At the GGA-PBEsol level, inverse Heusler Mn₂RuSi (F4̄3m) (remark: doubtful) shows a density of states within about 0.2 eV of the Fermi energy of 0.315 states/eV per atom, a ⟨vF⟩ of 2.387 10⁵ m/s, a spin polarization near the Fermi level of 79.65 % and a largest atomic spin magnetic moment of 2.513 μB.

According to GGA-PBEsol, the (110) surface of MgMnN2 (I-42d) (4.8 Å film) (remark: doubtful) has a WF of 4.14 eV.

At the HSEsol level, a neutral Ga vacancy in a sheet of InGaSSe (36-atom cell) (remark: doubtful) shows an electron affinity of 6.07 eV.

Experimentally, Si (Fd-3m) has a volume of 20.02 Å³/atom (diffraction). At the PET-OMat-S (machine-learned potential) level, diamond cubic Si (Fd-3m) shows a V/N of 20.4 Å³ per atom.